AgBi3O6 (P2/m) by DFT-HSE06 => mean distance from Bi to its 6 nearest neighbours 2.427 Å
Ge3CO8 (C2) by DFT-r2SCAN => lowest optical phonon at the zone centre (negative if imaginary) 53.52 cm⁻¹, mean electronic relative permittivity 2.511, long-wavelength refractive index (mean over directions) 1.585
SnBiO2Cl (I4mm) by r²SCAN+rVV10 => theoretical band gap 1.91 eV
Ti2Rh (I4/mmm), -2% uniaxial strain along [001] by DFT-HSE06 => density of states within about 0.2 eV of the Fermi level 0.310 states/eV per atom, mean Fermi velocity 5.477 10⁵ m/s, energy relative to the unstrained cell 3.702 meV/atom, uniaxial stress, positive in tension -4.103 GPa
Sr2TiGeO6 (Fm-3m) by DFT-PBEsol => volume 11.4 Å³ per atom
Cd3Hg2S4Te (Imm2), at 1 GPa by DFT-PBEsol (remark: without LO-TO splitting) => highest zone-center phonon frequency 277 cm⁻¹
RuO2 (P42/mnm), +1.5% uniaxial strain along [100], other dimensions held by DFT-r2SCAN => resistivity at 300 K 34.5 μΩ cm [observed: unstrained RuO2 (rutile, P42/mnm): resistivity 35 μΩ cm (single crystal, 295 K)]
LaYInAl (F-43m), on the lattice of LaYInZn by DFT-HSE06 => density of states within about 0.2 eV of the Fermi level 0.348 states/eV per atom, mean Fermi velocity 5.630 10⁵ m/s
SrGeSe2 (Cm) by r²SCAN-L => volume 28.7 Å³ per atom
Zn6HgS6Se (R3m) by r²SCAN+rVV10 => mean electron effective mass 0.19 electron masses
TaRuNiCu (Pmmm), on the lattice of TaRuPtCu by r²SCAN+rVV10 => net magnetic moment 0.00 μB per atom
HfIr2In (Fm-3m) by PET-OMAD-S (machine-learned potential) (remark: doubtful: the cell is unstable against strain in DFT) => elastic constant C11 106.2 GPa, elastic constant C12 259.1 GPa, elastic constant C44 111.5 GPa
famatinite Cu3SbS4 (I-42m) by WC => density of states within about 0.2 eV of the Fermi level 0.203 states/eV per atom
Sb4Se4BrCl3 (P3m1), -3.6% uniaxial strain along [1-100] by GW (G₀W₀@r²SCAN) => theoretical band gap 1.67 eV
In2AsSb (P4/nmm) by PET-OMat-S (machine-learned potential) => volume 26.9 Å³ per atom
Mg2Cd2BeSe5 (Imm2) by vdW-DF3-opt2 => hole mass (harmonic mean over directions) 0.654 m_e
Al6P5As (P-4m2) by DFT-r2SCAN => density 2.590 g/cm³, mean distance to the nearest neighbour 2.382 Å, lattice constant a 3.898 Å, lattice constant c 16.53 Å, mean distance from the Al site to its 4 nearest neighbours 2.387 Å
Sr2ZnO3 (Immm) by r²SCAN+D3(BJ) (remark: without LO-TO splitting) => highest zone-center phonon frequency 463 cm⁻¹
NaLiMgTe2 (P3m1) by r²SCAN+D3(BJ) => volume 27.3 Å³ per atom
CaMg2NP (P4/mmm) by MS2 => formation energy -0.88 eV per atom
LaRhGe3 (I4mm) by DFT-HSE06 => formation energy -0.89 eV per atom
SrCu3S3O (Pm) by DFT-r2SCAN => density of states within about 0.4 eV of the Fermi level 0.306 states/eV per atom, highest zone-centre vibration of the computed cell 435.4 cm⁻¹
Ca2O2Cl3 (C2/m), -2% uniaxial strain along [100] by DFT-HSE06 => theoretical band gap 0.00 eV
K2SiAs2 (Ibam) by DFT-HSE06 => theoretical band gap 1.71 eV
KGdTe2 (R-3m), +0.8% uniaxial strain along [0001] by DFT-HSE06 => volume 36.6 Å³ per atom [observed: unstrained KGdTe2 (R-3m): volume 35.66 Å³/atom (diffraction)]
MoSi5C6 (P3m1) by DFT (LDA) => volume 10.6 Å³ per atom
LaGa3Al (I4mm) by DFT-PBEsol => lowest optical phonon at the zone centre (negative if imaginary) 59.01 cm⁻¹, resistivity from phonons at 300 K (in the basal plane) 19.84 μΩ cm, resistivity from phonons at 300 K (along c) 57.12 μΩ cm, electron-phonon coupling constant λ 0.505, electrons' mean free path at 300 K 6.836 nm
In2GaAs3 (P3m1) by MACE-MPA-0 (machine-learned potential) (remark: without LO-TO splitting) => highest zone-center phonon frequency 240 cm⁻¹
IrCo (Fddd) by HISS => net magnetic moment 1.06 μB per atom
ScRhZn4 (F-43m), +2.4% uniaxial strain along [001], other dimensions held by DFT-HSE06 => theoretical smallest direct gap 0.837 eV
BaLaAl2O6 (Fm-3m) by DFT-HSE06 => lowest optical phonon at the zone centre (negative if imaginary) 106.0 cm⁻¹
BaCo2Sn2 (I4/mmm) by DFT-r2SCAN (remark: without LO-TO splitting) => highest zone-center phonon frequency 213 cm⁻¹